Calculated properties

Compound  Symmetry  Case  expt.  Functional  Calculated bandgap energy [eV]
NbCu2  P6/mmm  -  -  HSE06  0.0
GaAl3N4  P-4m2  -3.6% biaxial strain in the (001) plane, other dimensions held  Al0.75Ga0.25N (alloy, wurtzite, P63mc): band gap 5.25 eV (film, 300 K, deep-UV photoluminescence)  rSCAN  3.7
AlN (aluminum nitride)  #225  -  AlN (phase not stated): band gap 6.2 eV (298 K, second group's measurement, ±0.1 eV, optical absorption)  HSE06  6.1
Cd4SrBaN4  #12  -  -  HSEsol  0.6